Simulation summary

Formula, Space group, System, Method, Remark, Result, experimental value
BiN2F5, Immm, +3% biaxial strain in the (100) plane, HSE06+D3, -, "computed smallest direct gap 4.691 eV; energy relative to the unstrained cell -0.548 meV/atom; mean in-plane stress, positive in tension 0.353 GPa", -
C24H56BiI9N4, "P-1, triclinic", -, DFT-HSE06, -, computed smallest direct gap 2.803 eV, optical gap = 1.58 eV (absorption onset)
Ge1 S6 Sn2, "P-3m1, trigonal", using the Sn2GeSe6 cell parameters, rev-vdW-DF2, -, computed smallest direct gap 0.310 eV, -
coesite (silica), -, "+2% equibiaxial strain in (100), other strain components zero", GW (G₀W₀@r²SCAN), -, computed smallest direct gap 8.834 eV; median energy of the optical transitions 16.92 eV, "unstrained SiO2 (P42/mnm): optical gap = 8.75 eV (single crystal, 290 K, optical absorption threshold)"
C1 Cl2 Lu2, "R-3m, rhombohedral", at 1 GPa, HSE06+D3, -, computed smallest direct gap 1.887 eV; hole mass (harmonic mean over directions) 0.915 m_e, -
Ag2 S4 Sn1 Sr1, "I222, orthorhombic", uniaxial strain ε = -1.6% along [010], TPSS, -, computed smallest direct gap 1.150 eV, -
AlAsSiS, P3m1, +1% biaxial strain in the (0001) plane, RS-DDH, -, computed smallest direct gap 2.591 eV; median energy of the optical transitions 5.611 eV, -
Ti6Al2O, Fm-3m, on the lattice of Ti6In2O, PBEsol0, doubtful, computed smallest direct gap 1.070 eV, -